Computed values

Sc-Nb-Ru compound ScNbRu4 (F-43m), in the unit cell of ScNbCo4
functional: HSE06 hybrid DFT
calculated bandgap: 0.00 eV

beta-Sn (I41/amd), +3% uniaxial strain along [110]
functional: HSE06 hybrid DFT
calculated bandgap: 0.00 eV
measured: unstrained Sn (I41/amd): band gap = 0 eV (a metal, no gap)

TiPtGe (titanium platinum germanide) (P-62m)
functional: HSE12+SOC
calculated bandgap: 0.00 eV

β-Si3N4 (P63/m), [11-20] axis strained uniaxially by -1.5%
functional: HSE06 hybrid DFT
calculated bandgap: 5.71 eV
measured: unstrained Si3N4 (amorphous): band gap = 5.0 eV (298 K)

LaPtSb (lanthanum platinum antimonide) (I41md)
functional: HISS
calculated bandgap: 0.00 eV

H2Cd2O3 (P-3m1)
functional: r2SCAN meta-GGA
calculated bandgap: 1.27 eV

Ag-Ga-Zn compound AgGa2Zn5 (C2/m), in the unit cell of AgGa2Al5
functional: HSE03
calculated bandgap: 0.00 eV

KSbSe2 (C2/c)
functional: DSH
calculated bandgap: 2.26 eV

V6N (P-31m)
functional: HSE06 hybrid DFT
calculated bandgap: 0.00 eV

ordered GaP0.5As0.5 (P3m1), +2.25% [11-20]/[1-100] shear strain
functional: DFT (PBEsol)
calculated bandgap: 0.67 eV
measured: unstrained GaP0.5As0.5 (alloy, F-43m): band gap = 2.0 eV (300 K)

Pd-Al compound Pd3Al (R-3m)
functional: HSE06 hybrid DFT
calculated bandgap: 0.00 eV

ScAlTa2O8 (Cmmm)
functional: PBEsol0
calculated bandgap: 4.70 eV

ordered PtSe0.5S0.5 (Fmmm)
functional: r2SCAN+rVV10
calculated bandgap: 0.43 eV

Nb-Rh-Co-Ni compound NbRhCoNi3 (R3m)
functional: DFT (PBEsol)
remark: not the ground state
calculated bandgap: 0.00 eV

SnPbGe3Si3 (Pm)
functional: HISS
calculated bandgap: 0.53 eV

CsVCl6 (cesium vanadium chloride) (F-43m)
functional: HSE06 hybrid DFT
calculated bandgap: 2.18 eV